Simulation summary

formula  space group  case  theory  remark  result  expt.
Mo3Fe3Ga2C2  P-4m2  -  MACE-MPA-0 (machine-learned potential)  -  elastic tensor component C44 77.85 GPa  -
AuAlCl₄  R-3m  -  PBE+D3(BJ)  -  volume 21.3 Å³/atom  -
NiMo  P4/mmm  -  PBE  -  min. optical phonon freq. at Γ (imag. as negative) 175.3 cm⁻¹  -
MgCdGa  I-4m2  -  PBEsol  -  density 5.021 g/cm³; average nearest-neighbor distance 2.823 Å  -
Zr2CN  P4/mmm  at 8 GPa  PBEsol  -  volume 11.9 Å³/atom  -
CdMg4S5  R3m  -  PET-OMAD-S (machine-learned potential)  -  formation enthalpy -1.26 eV per atom  -
SnZrS₃  R3m  -  HSE06@PBE  -  calculated smallest direct gap 2.355 eV  SnZrS3 (Pnma): band gap 1.21 eV (powder, optical measurement)
TaNbSb2O10  Pm  -  PET-OMAD-S (machine-learned potential)  -  min. optical phonon freq. at Γ (imag. as negative) -74.52 cm⁻¹  -
CdSc2S4  P1  -  MACE-MPA-0 (machine-learned potential)  -  volume 27.3 Å³/atom  -
Ge2Al2O5  P-3m1  on the lattice of Ge2Ga2O5  r2SCAN+rVV10  -  calculated smallest direct gap 0.918 eV  -
Hf₂CN  R-3m  -  PET-OMAD-S (machine-learned potential)  -  volume 11.8 Å³/atom  -
SbBPAs  R3m  -  LDA  -  volume 17.8 Å³/atom  -
Hf₆CoBi₂  P-62m  +1.5% equibiaxial strain in (0001)  PBE  -  volume 22.0 Å³/atom  -
HfZr₂TiSe₈  P2/m  +0.5% equibiaxial strain in (100)  rev-vdW-DF2  -  volume 24.3 Å³/atom  -
NbSSe  -  free-standing 2D crystal, +0.5% equibiaxial in-plane strain  PBEsol  doubtful  work function 5.69 eV  -
Ba₂AlTaO₆  Fm-3m  -  SevenNet-l3i5 (machine-learned potential)  without LO-TO splitting  top zone-centre optical mode 744 cm⁻¹  -
HT-LiCoO₂  -  -  PBE  -  lattice parameter along the a axis 2.848 Å; lattice parameter c 13.99 Å; density 4.962 g/cm³; average nearest-neighbor distance 1.975 Å; minimum Co–neighbor distance d_min 1.930 Å  a = 2.82, c = 14.06 Å (layered), density 5.1 g/cm³ (α-NaFeO2 type, theoretical (X-ray) density)
PtPb  P63/mmc  -  RPBE  -  volume 23.6 Å³/atom  volume 21.49 Å³/atom (diffraction)
KScHf2O6  Amm2  at 10 GPa  r2SCAN  doubtful  effective mass of electrons 3.14 m_e  -
SnHfO4  Cmmm  -  PBE  -  bulk elastic modulus 191 GPa  -
Hg₂MgZn₃Se₆  P1  ordered P1 structure with 43% unlike-atom pairs  PBEsol  -  formation enthalpy -0.59 eV per atom  -
Ru₃PtNi₈  C2/m  -  PBEsol  -  formation enthalpy 0.14 eV per atom  -
Sr2CoAl3O8  P21  -  r2SCAN  -  largest atomic spin magnetic moment 2.990 μ_B  -
CaAl₂HfO₆  Pmma  ordered Pmma structure with 67% unlike-atom pairs  SevenNet-0 (machine-learned potential)  -  formation enthalpy -3.14 eV per atom  -